First-principles data

We ran DFT-LDA on CaLaSn4 (F-43m) and found that its mean atomic volume is 27 Å³/atom.

We ran PET-OMat-S (machine-learned potential) on Sc3Co2Zn (P4/mmm) (remark: not the ground state) and found that its enthalpy of formation is -0.4 eV/atom.

When Be2Cd3SSe4 (I-4m2) (in the unit cell of Be2Zn3SSe4) is calculated with GW (G0W0@r²SCAN), the calculated energy band gap is 2.5 eV.

When monoclinic Ga2S3 (Cc) (+2.25% shear strain between [001] and [010]) is calculated with GLLB-SC, the directional harmonic mean hole mass ⟨1/mh*⟩⁻¹ is 0.909 m0.

When MnAgCu2 (R-3m) (under 10 GPa pressure) is calculated with r2SCAN meta-GGA, the total magnetic moment per atom is 0.0 Bohr magnetons per atom.

When AtIBr2 (Cmc2_1) (under 2 GPa pressure) is calculated with rVV10, the longest At–neighbour distance in the first coordination sphere is 2.971 Å and the relative volume change is -10.65 %.

We ran r2SCAN meta-GGA on HfV2CrC4 (R3m) (remark: doubtful) and found that its mean atomic volume is 10 Å³/atom.

When Mn2S3 (R-3c) (under 4.5 GPa pressure) is calculated with mBEEF, the total magnetic moment per atom is 0.0 Bohr magnetons per atom.

Experiment gives C5H10N2O7P2 (P-1) a volume of 9.14 Å³/atom (298 K, diffraction). We ran r²SCAN+D4 on C5H10N2O7P2 (P-1) and found that its mean atomic volume is 9 Å³/atom.

When C10H10I2CdN6O2 (P-1) is calculated with DD-r²SCANH, the calculated energy band gap is 4.0 eV.

We ran r2SCAN meta-GGA on YScTi4Co2 (Pm) (under 10 GPa pressure) and found that its mean atomic volume is 16 Å³/atom.

When Ga2AlN2P (Imm2) is calculated with r2SCAN meta-GGA, the calculated direct band gap is 0.687 eV.